DFT results

HSE predicts that TiTaGe2 (Pmmm) (remark: without LO-TO splitting) has a highest-frequency Γ mode without LO–TO splitting of 331 cm⁻¹.

GGA-PBEsol predicts that LiBF4 (Cmcm) (remark: without LO-TO splitting) has a highest-frequency Γ mode without LO–TO splitting of 1091 cm⁻¹.

rVV10 gives ZrTi2Se6 (P-3m1, #164) (remark: without LO-TO splitting) a highest-frequency Γ mode without LO–TO splitting of 273 cm⁻¹.

SevenNet-0 (machine-learned potential) predicts that GeSn2 (P3m1, #156) (+4.5% strain along [0001], no Poisson relaxation) (remark: without LO-TO splitting) has a highest-frequency Γ mode without LO–TO splitting of 194 cm⁻¹.

GGA-PBEsol gives Rb3TeF (Pm-3m, #221) (under biaxial strain of +3% in the (001) plane, other dimensions fixed) (remark: without LO-TO splitting) a highest-frequency Γ mode without LO–TO splitting of 188 cm⁻¹.

GGA-PBEsol gives Sn4SSeTe2 (R-3m) (remark: without LO-TO splitting) a highest-frequency Γ mode without LO–TO splitting of 190 cm⁻¹.

GGA-PBEsol predicts that B11 TiAu (P4/nmm, #129) (remark: without LO-TO splitting) has a highest-frequency Γ mode without LO–TO splitting of 290 cm⁻¹.

GGA-PBEsol gives Ba3Sc2Cu2O5S2 (I4/mmm, #139) (-2.25% strain along [001], no Poisson relaxation) (remark: without LO-TO splitting) a highest-frequency Γ mode without LO–TO splitting of 727 cm⁻¹.

r²SCAN predicts that Li2TlGaTe4 (I-4, #82) (uniaxial strain ε = +2% along [001]) (remark: without LO-TO splitting) has a highest-frequency Γ mode without LO–TO splitting of 330 cm⁻¹.

r²SCAN gives cubic perovskite BaMoO3 (uniaxial strain ε = -1% along [001]) (remark: without LO-TO splitting) a highest-frequency Γ mode without LO–TO splitting of 562 cm⁻¹.

PET-MAD-S 1.6 (machine-learned potential) predicts that zinc-blende indium monoantimonide (remark: without LO-TO splitting) has a highest-frequency Γ mode without LO–TO splitting of 176 cm⁻¹. Experimentally, it has a highest zone-centre phonon of 179.6 cm⁻¹ (zincblende, 300 K, polarized micro-Raman).

r²SCAN gives CuCNTe (P63mc) (remark: without LO-TO splitting) a highest-frequency Γ mode without LO–TO splitting of 2210 cm⁻¹.

LDA predicts that NbCu (P63/mmc, #194) (remark: without LO-TO splitting) has a highest-frequency Γ mode without LO–TO splitting of 369 cm⁻¹.

MACE-MPA-0 (machine-learned potential) predicts that Al3NPAs (P3m1, #156) (remark: without LO-TO splitting) has a highest-frequency Γ mode without LO–TO splitting of 656 cm⁻¹.

HSE predicts that TiIrRhPt (Pmmm, #47) (+3% strain along [100], no Poisson relaxation) (remark: without LO-TO splitting) has a highest-frequency Γ mode without LO–TO splitting of 223 cm⁻¹.

r²SCAN gives Ba2SrPbSe4 (P2/m) (+1.5% biaxial strain in the (001) plane) (remark: without LO-TO splitting) a highest-frequency Γ mode without LO–TO splitting of 140 cm⁻¹.